rhombohedral Ag6AsPO8 (No. 146), biaxial ε_∥ = -1.5%, (10-10) plane by LC-ωPBE => calculated band gap 7.1 eV
Al5Ga2P6As (R3m), at 1 GPa by HSE06 hybrid DFT => calculated band gap 2.0 eV
trigonal HfTa2Ge3C6 (No. 156) by HISS => calculated band gap 0.0 eV
Ti3IrPd2Ge2Si (Amm2) by HSE06 hybrid DFT => calculated band gap 0.0 eV
monoclinic Mn4Pt3Co (No. 12) by HSEsol (remark: not the ground state) => calculated band gap 0.0 eV
zinc oxide by GW (G0W0@PBE) => calculated band gap 1.9 eV; vs experiment: band gap = 3.37 eV (wurtzite)
rhombohedral MnCoF6 (No. 148) by HSE06 hybrid DFT => calculated band gap 2.1 eV
monoclinic AlSBr (No. 11) by HSE06+D3(BJ) => calculated band gap 4.0 eV
A15 AuZr3, biaxial ε_∥ = -3%, (110) plane by DFT (PBEsol) => calculated band gap 0.0 eV; vs experiment: unstrained AuZr3 (Pm-3n): band gap = 0 eV (a metal, no gap)
trigonal LaCu2NaAs2 (No. 164), cell parameters taken from NaCu2LaP2 by TM => calculated band gap 0.0 eV
rhombohedral GdBaS2 (No. 166) by r2SCAN meta-GGA => calculated band gap 0.0 eV
calcite-type indium borate (No. 167), [1-100] axis strained uniaxially by +2% by GW (G0W0@PBE) => calculated band gap 4.7 eV; vs experiment: unstrained InBO3 (calcite type, R-3c): band gap = 5.3 eV (powder)
rhombohedral LiAlF6 (No. 148), cell parameters taken from AlAgF6 by DFT (PBEsol) (remark: doubtful: a missing or small moment may come from starting with too little spin, or none) => calculated band gap 0.0 eV
rhombohedral Pb2ZnCa4 (No. 166), cell parameters taken from Ca4HgPb2 by N12 => calculated band gap 0.0 eV
monoclinic BiGaS (No. 12), biaxial ε_∥ = -0.5%, (100) plane by HSE06+D3 => calculated band gap 0.7 eV
hexagonal tantalum diboride, [0001] axis strained by -1.5%, remaining dimensions unchanged by HSE06 hybrid DFT => calculated band gap 0.0 eV; vs experiment: unstrained TaB2 (P6/mmm): band gap = 0 eV (metallic, no gap)
tetragonal Sn2PdLu (No. 129) by DFT (PBEsol) => calculated band gap 0.0 eV
K2NiCoH6 (P-3m1) by HSE06 hybrid DFT (remark: doubtful: the run may have ended in a false, metastable or unconverged electronic or spin state) => calculated band gap 0.0 eV
orthorhombic Pb3Sn (No. 59) by HSE06 hybrid DFT => calculated band gap 0.0 eV
cubic InRu2Ta (No. 225), +4.5% shear deformation between [110] and [001] by HSE06 hybrid DFT => calculated band gap 0.0 eV
trigonal MoTi3Se8 (No. 164) by r2SCAN+rVV10 => calculated band gap 0.0 eV
orthorhombic CdAg2SiSe4 (No. 31) by HSE06 hybrid DFT => calculated band gap 1.5 eV
tetragonal Hf4N2O5 (No. 108) by HSE06 hybrid DFT => calculated band gap 4.1 eV
rhombohedral LaAlO3 (R-3c), -1% biaxial strain in the (10-10) plane by CAM-B3LYP => calculated band gap 8.5 eV; vs experiment: unstrained LaAlO3 (perovskite, R-3c): band gap = 5.6 eV
orthorhombic AuTlS2 (No. 63) by rSCAN => calculated band gap 0.7 eV
Cd2Mg3S3Se2 (Imm2), +1.6% biaxial strain in the (010) plane by RS-DDH => calculated band gap 3.3 eV
tetragonal Al10Ru2NbTaTi2 (No. 139) by DFT-LDA => calculated band gap 0.0 eV
rhombohedral Sn5STe4 (No. 160) by HSEsol => calculated band gap 0.0 eV
trigonal Sn2InCo9 (No. 164), cell parameters taken from Co9AuSn2 by HSE06 hybrid DFT => calculated band gap 0.0 eV
rhombohedral Pb4MgS5 (No. 166), [11-20] axis strained uniaxially by -1.5% by HSE06 hybrid DFT => calculated band gap 0.6 eV
MoSe2 (C2/m), +2.25% biaxial strain in the (100) plane by r2SCAN+rVV10 => calculated band gap 0.0 eV; vs experiment: unstrained MoSe2 (2H, P63/mmc): band gap = 1.1 eV (indirect, bulk)
Ga5N2PAs2 (R3m), -0.8% biaxial strain in the (0001) plane by DFT (PBEsol) => calculated band gap 0.0 eV